First-principles data

Within hybrid DFT (HSE06), Mn<sub>6</sub>SbO<sub>12</sub> (#148) is found to have a calculated band gap of 0.00 eV. GaCrTeO<sub>6</sub> (#102) was studied in Boltzmann equation in r2SCAN+U, where its share of the lattice thermal conductivity that is tunnelling between modes at 300 K by the Boltzmann equation in r2SCAN+U equals 1.14 % and its mean width of the phonons, as a share of their frequency, in r2SCAN+U at 300 K equals 0.8 %. Within DFT (r2SCAN), Zr<sub>3</sub>SnO<sub>8</sub> (#2) is found to have a shear modulus of 81 GPa and a Young's modulus of 214 GPa. Within r2SCAN+rVV10, CuPS (#62) is found to have a bulk modulus of 93 GPa. Within DFT (r2SCAN), SmMgTl (#189) is found to have a density of 7.98 g/cm³, an energy above competing phases of -123 meV/atom and a states at Fermi level of 0.10 per eV per atom. V2Ru2Ge (R-3m) was studied in a learned potential, quasi-harmonic to first order, on a structure that the potential relaxed and DFT didn't, where its mean linear thermal expansion at 300 K by a learned potential equals 7.7 10⁻⁶/K, its mean linear thermal expansion from 300 to 1000 K by a learned potential equals 8.2 10⁻⁶/K, its mean Grüneisen parameter at 300 K by a learned potential equals 1.90, its thermal pressure coefficient at 300 K by a learned potential equals 5.41 MPa/K, its thermal expansion along a at 300 K by a learned potential equals 7.7 10⁻⁶/K and its thermal expansion along b at 300 K by a learned potential equals 7.7 10⁻⁶/K. PrNdCo<sub>4</sub> (#47) (double counting: fixed, bands: r2scan, kelvin: 600, wavelength: 5000) was studied in r2SCAN+DMFT at 600 K with a fixed double counting (remark: 4f levels left out), where its paramagnet's gap in DMFT's optics equals 0.0 eV, its reflectance at 5000 nm by DMFT equals 77 %, its absorption coefficient at 5000 nm by DMFT equals 19.0 per μm, its weight of the conductivity under 0.5 eV by DMFT, as a share of the bands' equals 85 %, its solar absorptance of a flat surface by DMFT equals 37.7 % and its daylight transmittance of a metal's 10 nm film by DMFT equals 17 %. Within r2SCAN's bands fitted to HSE06's (with spin-orbit coupling), Bi<sub>2</sub>Te<sub>2</sub>Se (#166) (temperature: 600, bands: hse06, carriers: holes, doping: 19) is found to have a band gap of the bands used, in HSE06 with spin-orbit coupling of 0.36 eV. CuMg<sub>2</sub>AlSe<sub>4</sub> (#121) was studied in hybrid DFT (HSE06), where its volume equals 24.1 Å³/atom. Mg<sub>2</sub>ScSbO<sub>6</sub> (#146) was studied in DFT (r2SCAN), where its energy of formation equals -2.75 eV/atom. Within Boltzmann equation in the hybrid HSE06, stannite CuZn<sub>2</sub>InSe<sub>4</sub> is found to have a share of the lattice thermal conductivity that is tunnelling between modes at 300 K by the Boltzmann equation in HSE06 of 1.88 %, a ratio of the best direction's lattice thermal conductivity to the worst's at 300 K by the Boltzmann equation in HSE06 of 1.04, a lattice thermal conductivity in its worst direction at 300 K by the Boltzmann equation in HSE06 of 7.77 W/(m K), a mean width of the phonons, as a share of their frequency, at 300 K by the Boltzmann equation in HSE06 of 1.70 % and a mean lattice thermal conductivity in HSE06 at 300 K of 7.9 W/(m K). BeZnSi<sub>2</sub>As<sub>4</sub> (#82) was studied in r2SCAN's bands fitted to HSE06's (with spin-orbit coupling), where its band gap of the bands used, in HSE06 with spin-orbit coupling equals 1.66 eV. Within DFT (r2SCAN), Mg<sub>3</sub>In<sub>2</sub>Se<sub>6</sub> (#146) is found to have a lattice thermal conductivity in its best direction at 300 K by the Boltzmann equation in r2SCAN of 4.20 W/(m K). the TiRhAs(101) surface (#62) was studied in DFT (r2SCAN), where its surface energy equals 1.77 J/m2. MnFeB<sub>2</sub> (#26) was studied in DFT (r2SCAN), where its calculated band gap equals 0.00 eV. the NiAuGa<sub>4</sub>(102) surface (#123) (nonmagnetic calculation) was studied in DFT (r2SCAN), where its surface energy equals 1.12 J/m2. Within r2SCAN+U, LiTiVO4 (P43) is found to have a shear modulus of 73 GPa and a Young's modulus of 185 GPa. Within hybrid DFT (HSE06), Y<sub>2</sub>Sc<sub>2</sub>Tl<sub>2</sub>O (#139) is found to have a calculated band gap of 0.00 eV. Ca3SbN (Pm-3m) (temperature: 600, bands: hse06, carriers: holes, doping: 19) was studied in phonons at Γ and the response to a field (r2SCAN), where its static permittivity, as AMSET was given it equals 23.1 and its polar phonon's effective energy equals 37 meV. Within hybrid DFT (HSE06), BaCa2(AsO4)2 (R-3m) is found to have a calculated least direct gap of 5.93 eV, a density of 4.67 g/cm³ and an energy above competing phases of 69 meV/atom. the Cu<sub>2</sub>SiSe<sub>3</sub>(110) surface (#9) was studied in DFT (r2SCAN), where its surface energy equals 0.36 J/m2. Within r2SCAN with the gap of HSE06, with independent particles, CuGa<sub>3</sub>As<sub>2</sub>Te<sub>2</sub> (#115) is found to have a highest principal long-wave refractive index of 3.35 and an energy of the single oscillator that stands for its dispersion of 3.2 eV. cubic BaSnO<sub>3</sub> (#221) was studied in DFT (r2SCAN), where its calculated least direct gap equals 2.04 eV. Experiment gives it a smallest direct gap of 3.1 eV (cubic perovskite, single crystal, optical transmission). Within r2SCAN+U, Ni3Se4O10Cl2 (C2/m) is found to have an energy of formation of -1.01 eV/atom. C15 TaV<sub>2</sub> was studied in DFT (r2SCAN), where its bulk modulus equals 208 GPa. As measured, it has a bulk modulus of 200 GPa (C15, at low temperatures). Sr3Ga2O6 (I4/mmm) was studied in r2SCANh, where its electronic permittivity equals 3.61, its lowest optical vibration at Γ equals 87 cm⁻¹ and its highest vibration at Γ, with the longitudinal shift equals 707 cm⁻¹. Within DD-r2SCANH with spin-orbit coupling, RbCu<sub>2</sub>TaTe<sub>4</sub> (#40) is found to have an excess of the least direct gap over the band gap by DD-r2SCANH of 0.07 eV. NOF (#19) was studied in r2SCAN+rVV10, where its calculated least direct gap equals 3.67 eV. Within DFT-PBEsol, Zr<sub>3</sub>Ni<sub>3</sub>Sb<sub>4</sub> (#220) is found to have a net moment of 0.00 μB/atom. SrCd<sub>3</sub>O<sub>4</sub> (#44) was studied in DFT (r2SCAN), where its bulk modulus equals 103 GPa. K<sub>2</sub>MnCr<sub>2</sub>S<sub>6</sub> (#12) (temperature: 300, mass of: K, mass: 300.0) was studied in Boltzmann equation in r2SCAN, with K's mass set to 300 (remark: without scattering by spins), where its mean lattice thermal conductivity at 300 K by the Boltzmann equation in r2SCAN, with one element's mass changed equals 5.38 W/(m K), its lattice thermal conductivity in its best direction at 300 K by the Boltzmann equation in r2SCAN, with one element's mass changed equals 7.75 W/(m K), its lattice thermal conductivity in its worst direction at 300 K by the Boltzmann equation in r2SCAN, with one element's mass changed equals 1.24 W/(m K), its ratio of the best direction's lattice thermal conductivity to the worst's at 300 K by the Boltzmann equation in r2SCAN, with one element's mass changed equals 6.26, its mean lattice thermal conductivity with one isotope of each element at 300 K by the Boltzmann equation in r2SCAN, with one element's mass changed equals 5.45 W/(m K) and its lattice thermal conductivity along a at 300 K by the Boltzmann equation in r2SCAN, with one element's mass changed equals 7.75 W/(m K). Within DFT (r2SCAN), Ta4BeAl (P4/mcc) is found to have a volume of 15.9 Å³/atom.